DFT results

Experimentally, AgCrO2 (R-3m) has a volume of 11.90 Å³/atom (diffraction). PBEsol predicts that delafossite silver chromium dioxide has a cell volume per atom of 12 Å3/atom. PBEsol gives IrAg2CuAl2 in P-4m2 (remark: doubtful) a density of states N(E) averaged over approximately E_F ± 0.2 eV of 0.347 states/eV per atom. RPBE predicts that MnFePd6 in #123 (biaxial ε_∥ = +0.75%, (001) plane) has a calculated band gap of 0.0 eV. PET-OMAD-S (machine-learned potential) predicts that Sn4Ge3C in #6 has a cell volume per atom of 25 Å3/atom. CHGNet 0.3.0 (machine-learned potential) predicts that ZrSi2O6 in #21 (biaxial ε_∥ = +3%, (001) plane) has a cell volume per atom of 18 Å3/atom. PBE predicts that Ga2NAs in #156 has a calculated band gap of 0.0 eV. PBE gives V2Ag9Al3 in #164 an E_f of 0.2 eV atom⁻¹. r2SCAN predicts that MoGe2C3 in #186 has a density of states N(E) averaged over approximately E_F ± 0.4 eV of 0.249 states/eV per atom.